Computed values

As measured, unstrained C5H6N2O4 (P-1) has a volume of 9.88 Å³/atom (293 K, diffraction). rVV10 gives C5H6N2O4 [P-1] (+1% biaxial strain in the (010) plane) a volume of 9.4 Å³/atom.
HSE06 gives NbAl$_6$ [C2/m, No. 12] (-1.6% uniaxial strain along [001]) a volume of 16.4 Å³/atom.
PBEsol gives MgZnSe$_2$ [P3m1, No. 156] (+4.5% uniaxial strain along [0001]) a volume of 24.7 Å³/atom.
As measured, InSb (F-43m) at ambient pressure has a volume of 34.12 Å³/atom (diffraction). r2SCAN predicts that rock salt indium(III) antimonide (at 1 GPa) has a volume of 27.7 Å³/atom.
PET-OMat-S (machine-learned potential) predicts that RbCrVCl6 [P-31c] has a volume of 28.7 Å³/atom.
PBEsol predicts that Pb$_2$STe [R$\bar{3}$m, No. 166] (R-3m order with 38% unlike pairs) has a volume of 29.3 Å³/atom.
MACE-MPA-0 (machine-learned potential) predicts that Ti$_3$PO$_2$ [P$\bar{3}$m1, No. 164] (remark: doubtful: it relaxed to a cell whose proportions differ from the given one's by over 8%) has a volume of 11.3 Å³/atom.
HSE06 gives Zr$_6$SnBi$_2$ [P$\bar{6}$2m, No. 189] a volume of 23.4 Å³/atom.
PBEsol predicts that Mg2HfBiO6 [R3, no. 146] (+2.4% biaxial strain in the (0001) plane) has a volume of 12.3 Å³/atom.
mBEEF gives CdPbCl$_6$ [R$\bar{3}$, No. 148] a volume of 27.3 Å³/atom.
r2SCAN predicts that GeSi$_3$C$_3$ [R3m, No. 160] (at 5 GPa) has a volume of 11.8 Å³/atom.
r²SCAN+rVV10 gives Pd$_3$Al [P6$_3$/mmc, No. 194] a volume of 14.4 Å³/atom.
HSE06 predicts that In$_3$Y$_4$BN$_8$ [P3m1, No. 156] has a volume of 15.8 Å³/atom.
r2SCAN gives Y4SnSbS2 [P2/m] a volume of 25.6 Å³/atom.
PET-OMat-S+D3(BJ) (machine-learned potential) gives Sn$_3$Si$_3$N$_8$ [C2, No. 5] (+1% uniaxial strain along [001]) a volume of 12.2 Å³/atom.
In the lab, AgAlO2 (P63/mmc) shows a volume of 11.09 Å³/atom (diffraction). LDA gives silver aluminum oxide [I$\bar{4}$2d, No. 122] a volume of 12.1 Å³/atom.
MEAM (force field) gives FeMn [Pm-3m] a volume of 12.0 Å³/atom.
HSE06 gives Ba$_4$Sn [I4/m, No. 87] a volume of 55.1 Å³/atom.
Experiment gives C3H9Br2IS (C2/c) at ambient pressure a volume of 15.46 Å³/atom (293 K, diffraction). r²SCAN+SOC predicts that C3H9Br2IS [C2/c] (at 2 GPa) has a volume of 13.2 Å³/atom.
CHGNet 0.3.0 (machine-learned potential) predicts that Sn$_6$S$_5$ [C2/m, No. 12] (+1.6% uniaxial strain along [001]) (remark: doubtful: it relaxed to a cell whose proportions differ from the given one's by over 8%) has a volume of 26.0 Å³/atom.
r2SCAN predicts that Fe$_2$Rh$_5$Ni [I4/mmm, No. 139] (remark: doubtful) has a volume of 13.1 Å³/atom.
PET-MAD-S 1.6 (machine-learned potential) predicts that ZrAgGa [P$\bar{6}$2m, No. 189] has a volume of 18.5 Å³/atom.
MACE-MPA-0 (machine-learned potential) predicts that Ta$_{11}$Mn [Cmmm, No. 65] has a volume of 17.6 Å³/atom.
Experiment gives Y5Mo2O12 (C2/m) a volume of 13.10 Å³/atom (diffraction). r2SCAN predicts that Y$_5$Mo$_2$O$_{12}$ [C2/m, No. 12] has a volume of 13.2 Å³/atom.